Simulation summary

Q: What does rSCAN give for the ruthenium tungsten oxide RuWO5 (I4mm, no. 107)?
A: The D(E) averaged from about 0.2 eV below to about 0.2 eV above EF is 0.362 states/eV per atom, the spin polarization near the Fermi level is -39.43 % and the largest single-site spin moment (m_max) is 0.995 μ_B.

Task: estimate the PBE result for the yttrium molybdenum selenide YMoSe3 (P3m1, no. 156) (+3.6% equibiaxial strain in (0001)).
Answer: magnetic moment 0.39 μB/atom

Task: estimate the r²SCAN+rVV10 result for NbSSe (P-3m1, no. 164).
Answer: D(E) averaged from about 0.2 eV below to about 0.2 eV above EF 0.850 states/eV per atom

Task: estimate the PBE result for GeN8Si2Sn2Zr (Pm, no. 6).
Answer: lattice parameter a 8.322 Å, cell parameter along the b axis 3.212 Å, c-axis length 8.465 Å, crystal density 4.777 g/cm^3, average nearest-neighbor distance 1.856 Å and interaxial angle β in the conventional cell 119.0 degrees

Q: What does PBE give for In4NP3 (R3m, no. 160)?
A: The lattice parameter a is 4.062 Å, the c-axis length is 39.91 Å, the crystal density is 4.946 g/cm^3, the average nearest-neighbor distance is 2.430 Å, the smallest first-neighbour distance of phosphorus is 2.527 Å and the longest P bond length in the first coordination shell is 2.581 Å.

Task: estimate the vdW-DF-C09 result for Al3Ca3LaO12Ta (Amm2, no. 38) (fixed Sr3LaTaAl3O12 cell).
Answer: D(E) averaged from about 0.4 eV below to about 0.4 eV above EF 0.244 states/eV per atom

Q: What does PBE+D3(BJ) give for ordered WS1.75Se0.25 (P3m1, no. 156) (+2.4% equibiaxial strain in (0001))?
A: The (0001) out-of-plane strain is -0.761 %.

Q: What does MACE-MPA-0 (machine-learned potential) give for a sheet of CrI3 (+1.5% biaxial strain in its plane)?
A: The strain energy per atom is 2.395 meV atom⁻¹ and the mean normal membrane stress (tension positive) is 0.463 N/m.

Task: estimate the PBE+U result for intermetallic GdRuSn4 (I4/mcm, no. 140).
Answer: formation enthalpy -0.32 eV/atom

Q: What does r²SCAN+D4 give for BiOBr (Pnma) (+0.75% biaxial strain in the (001) plane)?
A: The reciprocal of the direction-averaged inverse hole effective mass is 1.112 m_0.

Task: estimate the PBEsol result for Ge3Si2Sn (Cc, no. 9) (-1.5% equibiaxial strain in (001)).
Answer: calculated Eg^dir 0.685 eV

Task: estimate the r2SCAN result for the cesium rubidium platinum iodide CsRbPtI6 (F-43m, no. 216) (-1.6% equibiaxial strain in (111)).
Answer: electron effective mass 0.36 m_0

Q: What does WC give for the vanadium oxide VO (Pm-3m, no. 221)?
A: The volume per atom is 9.7 A^3/atom.
In experiments on VO (Fm-3m), the volume is 8.74 Å³/atom (diffraction).

Task: estimate the PBE+D3 result for cubic Cl3CsPb.
Answer: calculated band-gap energy 1.87 eV

Task: estimate the CHGNet 0.3.0 (machine-learned potential) result for the copper oxide CuO (P42/mmc, no. 131) (-3% equibiaxial strain in (001)).
Answer: strain energy per atom 8.669 meV atom⁻¹ and mean in-plane stress σ∥ (positive = tensile) -3.759 GPa

Task: estimate the MACE-MPA-0 (machine-learned potential) result for the titanium niobium oxide Ti5NbO10 (Amm2, no. 38).
Answer: bulk modulus B0 141 GPa